First-principles data

hybrid DFT (HSE06) gives the (010) surface of CsThS2F in P21/m (8.4 Å film) an EA of 1.79 eV. HSE03 predicts that the cobalt gallium germanide Co6Ga5Ge in Cmmm, no. 65 has a magnetic moment per atom of 0.40 Bohr magnetons per atom. PET-OMat-S+D3(BJ) (machine-learned potential) gives a neutral Se-on-Ga antisite (site 4 of 4) in Ga2TeSe in P-1 (32-atom cell, from the pure elements) a formation energy of 1.67 eV. DFT (r2SCAN) predicts that the (1 0 0) facet of yttrium scandium nitride YSc4N5 in C2/m, no. 12 (thickness t = 18.6 Å) has a surface energy per unit area of 3.14 J m-2. hybrid DFT (HSE06) predicts that bromine at the chlorine position (site 2 of 3) in Hg3HfS2Cl6 in P21/c, no. 14 (1 of 24 replaced) has a computed widest band gap in the vicinity of the Fermi level of 4.073 eV and a computed energy of the lowest unoccupied state relative to the highest occupied state of 4.073 eV. PET-OMat-S (machine-learned potential) predicts that a neutral platinum monovacancy (site 4 of 5) in intermetallic WPt14Pd in P4/mmm, no. 123 (32-atom cell, chemical potentials of the pure elements) has a formation energy of 1.04 eV. DFT (r2SCAN) gives niobium at the tantalum position in zirconium tantalum molybdenum carbide Zr2TaMoC4 in P1, no. 1 (1 of 4 replaced) (remark: doubtful: the cells may differ in a second way, such as a distortion that only some of them made, so their differences needn't come from the stated change) a substitution energy of 0.10 eV. vdW-DF2 predicts that the (0001) surface of YZr3 in P63/mmc (10.4 Å film) (remark: doubtful: it includes the strain energy of another functional's geometry) has a surface energy per unit area of 1.32 J m-2. hybrid DFT (HSE06) gives a neutral V-on-Ta antisite in TaNb4VN6 in R3 (48-atom cell, from the pure elements) (remark: doubtful: it includes the strain energy of another functional's geometry) a formation energy of 0.56 eV. r2SCAN+rVV10 gives the (10-10) facet of intermetallic NiPtBi2 in P-3m1, no. 164 (thickness t = 11.1 Å) a work function Φ of 4.25 eV. hybrid DFT (HSE06) predicts that a neutral Rh vacancy (5-fold site) in SrRh2Sn2 in P4/nmm (30-atom cell) has a D(E) averaged from about 0.4 eV below to about 0.4 eV above EF of 0.421 states/eV per atom. hybrid DFT (HSE06) predicts that the aluminum gallium bismuth sulfide AlGaBi2S4 in C2/m, no. 12 has a computed energy gap of 0.00 eV. MEAM (force field) predicts that the (1 1 0) facet of intermetallic CoNi4 in I4/m, no. 87 (thickness t = 3.9 Å) has a surface energy per unit area of 2.18 J m-2. DFT (PBEsol) predicts that intermetallic Y8CoAgAu in Cm, no. 8 has a reflectance at 589 nm of 53.80 %, a refractive index at a wavelength of 589 nm of 2.752, an imaginary refractive index (589 nm) of 3.122, a refractive index at a wavelength of 193 nm of 1.127 and an imaginary refractive index (193 nm) of 1.629. DFT (r2SCAN) predicts that tellurium at the iodine position (site 3 of 3) in Ba4PI5 in P-1, no. 2 (1 of 15 replaced) has a substitution energy of 2.00 eV. DFT (PBEsol) predicts that the (11-20) facet of magnesium lead tin selenide MgPbSnSe3 in P3m1, no. 156 (thickness t = 8.3 Å) has an IP of 4.77 eV. DFT (PBEsol) predicts that the rubidium potassium manganese fluoride RbKMn2F6 in I-42m, no. 121 (remark: not the ground state) has an effective mass of electrons of 0.47 mₑ. hybrid DFT (HSE06) gives the (0 1 0) facet of cadmium zinc oxide Cd5ZnO6 in C2/m, no. 12 (thickness t = 14.7 Å) a computed energy gap of 0.66 eV. Experiment gives Cd5ZnO6 (alloy, Fm-3m) an optical gap of 2.88 eV (film, optical absorption). DFT (r2SCAN) predicts that cadmium at the copper position (site 2 of 3) in intermetallic CoNi3Cu4 in P4mm, no. 99 (1 of 16 replaced) has a D(E) averaged from about 0.4 eV below to about 0.4 eV above EF of 0.639 states/eV per atom, a near-EF spin polarization of -52.23 %, a total magnetization of the cell of 14.43 μ_B and a largest on-site spin moment of 2.003 μ_B. PET-MAD-S 1.6 (machine-learned potential) gives the hafnium titanium niobium nitride Hf5TiNbN7 in R3m, no. 160 a ΔEf of -1.81 eV/atom. DFT (r2SCAN) predicts that lanthanum at the yttrium position in yttrium scandium antimonide Y3Sc2Sb3 in P63/mcm, no. 193 (with 5.56% lanthanum) has a lattice parameter along the a axis of 8.798 Å, a cell parameter along the c axis of 6.145 Å, a ⟨dNN⟩ (dopant site, 15-fold coordination) of 3.590 Å and a relative change in volume per atom of 0.750 %. PET-MAD-S 1.6 (machine-learned potential) gives a neutral zirconium monovacancy in ZrNbCN in P3m1, no. 156 (36-atom cell, chemical potentials of the pure elements) a formation energy of 4.80 eV. hybrid DFT (HSE06) gives Ag substituting for Cu in CuAu-ordered CuInS2 in P-4m2 (25% Ag) (remark: doubtful) a cell parameter along the c axis of 5.620 Å and a relative change in volume per atom of 3.514 %. SG4 gives a (001)-oriented film of intermetallic AuBi (thickness ~12 Å, Ag replacing the outermost Au atoms) a D(E) averaged from about 0.2 eV below to about 0.2 eV above EF of 0.451 states/eV per atom.